## MgNa6Cl8 [Fm-3m]
hybrid DFT (HSE06) results
highest Γ-point phonon frequency without LO–TO splitting (HSE06): 275 1/cm
maximum IR mode intensity calculated with HSE06: 1485 km/mol per formula unit
volume-normalised total infrared band strength at the HSE06 level: 6.07 km/mol per Å³
fraction of the total IR intensity in the strongest line (HSE06): 69 %
HSE06 frequency of the most intense IR mode: 169 1/cm

## MnBa2Si2O7 [P-421m]
hybrid DFT (HSE06) results
highest Γ-point phonon frequency without LO–TO splitting (HSE06): 993 1/cm
maximum IR mode intensity calculated with HSE06: 1542 km/mol per formula unit
volume-normalised total infrared band strength at the HSE06 level: 39.04 km/mol per Å³
fraction of the total IR intensity in the strongest line (HSE06): 21 %

## GaInS3 [Cmc21]
HSE06+D3 results
highest Γ-point phonon frequency without LO–TO splitting (HSE06): 407 1/cm
HSE06-calculated scattering efficiency S of the strongest Raman band above 50 cm⁻¹: 589.3 10⁻⁹ per cm and steradian
area of the dominant Raman line normalised to that of the whole spectrum, from the HSE06 hybrid functional: 19 %
sum of HSE06 scattering efficiencies of all Raman peaks above 50 cm⁻¹ excluding longitudinal optical phonons: 3181.3 10⁻⁹ per cm and steradian

## orthorhombic SiS2 [Ibam]
HSE06+D3 results
highest Γ-point phonon frequency without LO–TO splitting (HSE06): 643 1/cm
fraction of the total IR intensity in the strongest line (HSE06): 78 %
maximum IR mode intensity calculated with HSE06: 880 km/mol per formula unit
volume-normalised total infrared band strength at the HSE06 level: 16.24 km/mol per Å³
HSE06 frequency of the most intense IR mode: 486 1/cm
lab value: highest zone-centre phonon 630 cm⁻¹ (bulk chain structure of edge-sharing tetrahedra, Raman)

## HfV2O7 [Pa-3]
hybrid DFT (HSE06) results
highest Γ-point phonon frequency without LO–TO splitting (HSE06): 1078 1/cm
maximum IR mode intensity calculated with HSE06: 10962 km/mol per formula unit
volume-normalised total infrared band strength at the HSE06 level: 106.56 km/mol per Å³
fraction of the total IR intensity in the strongest line (HSE06): 59 %
HSE06 frequency of the most intense IR mode: 815 1/cm

## manganese titanate-I
hybrid DFT (HSE06) results
highest Γ-point phonon frequency without LO–TO splitting (HSE06): 699 1/cm
HSE06-calculated scattering efficiency S of the strongest Raman band above 50 cm⁻¹: 1303.2 10⁻⁹ per cm and steradian
sum of HSE06 scattering efficiencies of all Raman peaks above 50 cm⁻¹ excluding longitudinal optical phonons: 2588.8 10⁻⁹ per cm and steradian
area of the dominant Raman line normalised to that of the whole spectrum, from the HSE06 hybrid functional: 50 %
dominant Raman peak frequency from the HSE06 hybrid functional: 699 1/cm
lab value: highest zone-centre phonon 684 cm⁻¹ (ilmenite, ceramic, 300 K, Raman spectroscopy)

## Ca6TiO8 [Fm-3m]
hybrid DFT (HSE06) results
highest Γ-point phonon frequency without LO–TO splitting (HSE06): 601 1/cm
maximum IR mode intensity calculated with HSE06: 4368 km/mol per formula unit
volume-normalised total infrared band strength at the HSE06 level: 56.21 km/mol per Å³
fraction of the total IR intensity in the strongest line (HSE06): 37 %
HSE06 frequency of the most intense IR mode: 251 1/cm

## PdNa2Se2 [Cmc21]
HSE06+D3 results
highest Γ-point phonon frequency without LO–TO splitting (HSE06): 259 1/cm
HSE06-calculated scattering efficiency S of the strongest Raman band above 50 cm⁻¹: 640.2 10⁻⁹ per cm and steradian
area of the dominant Raman line normalised to that of the whole spectrum, from the HSE06 hybrid functional: 16 %
sum of HSE06 scattering efficiencies of all Raman peaks above 50 cm⁻¹ excluding longitudinal optical phonons: 3932.7 10⁻⁹ per cm and steradian